First-principles data

formula	symmetry	system	functional	remark	result	experiment
rutile SnO2	P42/mnm	(001) surface, 6.5 Å film	PBE	-	calculated smallest direct gap 0.712 eV	bulk SnO2 (P42/mnm): band gap = 3.62 eV (300 K)
YInScAlN4	#8	-	PBEsol	doubtful: the cell and its end members may not have kept one structure	energy of mixing from In2ScAlN4 and Y2ScAlN4 in the Cm structure 32.39 meV/atom	-
WMoS4	#59	isolated sheet, 2-layer	LDA	-	ionization potential 5.59 eV	-
hafnium(IV) oxide (HfO2)	-	(100)-cut slab, ca. 9 Å thick, outermost hafnium exchanged for zirconium	PBEsol	-	ionization potential 5.02 eV	-
MgZnSi2O6	#15	-	rigid-ion Morse (force field)	-	volume 11.1 Å³ per atom	-
alpha-titanous chloride	#148	isolated sheet, 1 monolayer	MACE-MPA-0 (machine-learned potential)	doubtful: it includes the strain energy of another functional's geometry	formation energy -1.71 eV per atom	-
LiLa2FeO6	#148	Co dopant on a Fe site, 1/4 substitution	PBEsol	doubtful	largest spin moment on one atom 2.179 μB	-
InGa2Al3P6	#157	neutral In on the Al site, 36-atom supercell	PBE	-	mean outward shift of the defect site's first shell of neighbours 0.141 Å; largest shift of a host atom 0.150 Å	-
Mg3Au	#194	Cd dopant on a Mg site (11-fold site), -0.8% biaxial strain in the (0001) plane, 1/24 doping	PBE	-	lattice constant a 4.669 Å; lattice constant c 8.587 Å; mean distance from the doped site to its 11 nearest neighbours 2.970 Å; change in volume per atom 0.140 %	-
W2SSe3	C2/m	-	r2SCAN+D3(BJ)	-	mean spacing of the layers 6.480 Å	-
Ge2SiC	#156	neutral C vacancy, 36-atom supercell	r2SCAN	-	density of states within about 0.4 eV of the Fermi level 0.143 states/eV per atom	-
Y3TiO6	#146	-	optB88-vdW	doubtful: the average over energy may be far from the value at the Fermi level itself, and can even change the other way	spin polarisation near the Fermi level 93.14 %	-
Ba2YInTe5	#4	Se dopant on a Te site (next to 2 Y), 1/20 substitution	HSE06@PBE	-	calculated widest gap near the Fermi level 1.448 eV; calculated gap between filled and empty levels 1.448 eV	undoped Ba2YInTe5 (Cmc21): band gap = 1.36 eV (powder, diffuse reflectance)
Li2AgSn	Fm-3m	-	PBEsol	-	density of states within about 0.4 eV of the Fermi level 0.292 states/eV per atom	-
ZrSiC2	#156	B dopant on a C site (site 2 of 6), 1/24 substitution	BLYP	doubtful: the moment doesn't fit the electron count, so bands are partly filled on this k-mesh	net spin moment of the cell 0.750 μB; largest spin moment on one atom 0.129 μB	-
SiSn	#8	neutral Sn vacancy (site 2 of 5), Si-rich limit, 30-atom supercell	MACE-MPA-0 (machine-learned potential)	-	formation energy 1.50 eV	-